cubic ClNaO3; RPBE; volume 16.6 Å³ per atom; vs experiment: volume = 14.12 Å³/atom (diffraction)
C16 Zr2Ni in I4/mcm; vdW-DF-cx; volume 17.8 Å³ per atom; vs experiment: volume = 18.47 Å³/atom (diffraction)
CaZn2P2 (calcium zinc phosphide) in P-3m1; r²SCAN; formation energy -0.85 eV per atom
AgNbO3 (silver niobium oxide) in Pbcm; MS2; volume 12.2 Å³ per atom; vs experiment: volume = 12.15 Å³/atom (292 K, diffraction)
Ni2B (nickel boride) in I4/mcm; r²SCANh; lattice constant a 4.896 Å; lattice constant c 4.227 Å; vs experiment: a = 4.99, c = 4.244 Å (CuAl2 type)
MAX-phase CGeV2; vdW-DF-cx; elastic constant C33 299 GPa; elastic constant C44 163 GPa; elastic constant C66 86.1 GPa
ZrSe3 (zirconium selenide) in P21/m; HSE; static dielectric constant 10.3
Tl2Te3 (thallium telluride) in Cc, after r2SCAN+rVV10 structural relaxation; DD-r²SCANH (remark: without spin–orbit coupling, which may invert its bands); calculated band gap 0.70 eV; vs experiment: Tl2Te3 (C2/c): band gap = 0.68 eV